DFT results

Crystal	Symmetry	Case	experiment	Method	Remark	Result
lithium thallium tin antimonide LiTlSnSb₂	P-4m2, No. 115	-	-	DFT (PBE)	-	computed band gap E_g 0.0 eV
SnS	Pnma	-	formation enthalpy -24 kcal/mol (298 K)	DFT (PBE)	-	formation energy per atom -0.5 eV atom⁻¹
intermetallic ThBi	Pm-3m, No. 221	-	-	r²SCAN+D3(BJ)-ATM	-	volume per atom 30 A^3/atom
KTaF6	P42/mcm	on the lattice of KBiF6	-	DFT (PBE)	-	computed band gap E_g 6.5 eV
HfZrBr3Cl3	P31m	at 2 GPa	-	PBE+D3(BJ)	-	unit cell dimension a 6.300 Å; lattice parameter c 5.999 Å; mass per unit volume 4.959 g cm⁻³; mean nearest-neighbor separation 2.563 Å; d_min(Hf–first shell) 2.506 Å; maximum first-shell bond length around hafnium 3.042 Å
hafnium niobium oxide HfNb₃O₈	Immm, No. 71	-1.6% biaxial strain in the (001) plane	-	DFT (PBE)	-	computed band gap E_g 0.0 eV
half-Heusler LuNiSb	-	-	longitudinal speed of sound 4.5 km/s (polycrystal, 295 K, ultrasonic pulse measurement), transverse speed of sound 2.585 km/s (polycrystal, 295 K, ultrasonic pulse measurement)	PBE+U	doubtful	speed of sound (longitudinal, polycrystalline) 4.221 km s⁻¹; transverse sound velocity v_t of the polycrystalline aggregate 2.453 km s⁻¹; Debye temperature from elastic constants 297.7 K
aluminum phosphide AlP	F-43m, No. 216	on the lattice of AlAs	unstrained AlP (zinc blende, F-43m): band gap 2.43 eV (298 K)	GW (G₀W₀@PBE)	-	computed band gap E_g 2.5 eV
Nb₃AsP₂	Cm, No. 8	+1.5% biaxial strain in the (001) plane	-	DFT (PBEsol)	-	volume per atom 16 A^3/atom
lead cadmium telluride Pb₃CdTe₄	Imma, No. 74	-2.4% biaxial strain in the (100) plane	-	PET-OMAD-S (machine-learned potential)	-	volume per atom 30 A^3/atom
zinc-blende GaSb	F-43m	-	-	MACE-MPA-0 (machine-learned potential)	-	volume per atom 30 A^3/atom
molybdenum sulfide MoS₂	-	two-dimensional (2D) nanosheet, +1.6% uniaxial strain in its plane, at right angles to a shortest lattice vector	-	PET-OMAD-S (machine-learned potential)	-	minimum optical phonon frequency ω_min at the Γ point (imaginary modes negative) 261.9 cm-1
gallium aluminum nitride GaAlN₂	P3m1, No. 156	-	-	SCAN	doubtful: it includes the strain energy of another functional's geometry	ΔE relative to C2/m -193.4 meV/atom
Hf₂N₂Te	P-3m1, No. 164	-	-	TPSS	-	density of states N(E) averaged over approximately E_F ± 0.2 eV 0.119 states/eV per atom
scandium gallium aluminum oxide ScGaAl₂O₆	R3, No. 146	-	-	DFT (PBE)	-	modulus of rigidity (Hill average) 97.57 GPa; isotropic Young's modulus in the Voigt–Reuss–Hill (VRH) scheme 251.4 GPa; elastic tensor component C11 363.4 GPa; elastic tensor component C12 155.1 GPa; elastic tensor component C13 107.2 GPa
SnGe₄SeTe₄	R3m, No. 160	-	-	HSEsol	-	computed band gap E_g 0.7 eV